With DFT-LDA, we obtain for NaCl-type lithium hydride a theoretical band gap of 2.54 eV.

Calculations on CaCu5 (P6/mmm, hexagonal) with DFT (PBE) yield a theoretical band gap of 0.00 eV.

Calculations on rock-salt CaTe (Fm-3m) with GW (G0W0@PBE) yield a theoretical band gap of 2.75 eV. As measured, it has an optical gap of 4.1 eV.

With DFT (PBEsol), we obtain for Al3As2GaSb2 (P-4m2, tetragonal) a theoretical band gap of 0.74 eV.

Calculations on rock-salt tin monoarsenide (Fm-3m, cubic) (uniaxially strained by +1% along [001]) with r2SCAN meta-GGA yield a theoretical band gap of 0.00 eV.

Calculations on silver bismuth ditelluride (AgBiTe2) (R-3m, rhombohedral) with LAK yield a theoretical band gap of 0.00 eV. In the lab, AgBiTe2 (rocksalt (B1), Fm-3m) shows a band gap of 0.3 eV.

Calculations on otavite (cadmium(II) carbonate) (+1.5% strain along [0001], no Poisson relaxation) with HSE06 hybrid DFT yield a theoretical band gap of 4.70 eV.

With GW (G0W0@PBE), we obtain for cubic perovskite barium lithium fluoride (8 GPa) a theoretical band gap of 9.96 eV. In the lab, LiBaF3 (Pm-3m) at ambient pressure shows a band gap of 9.8 eV.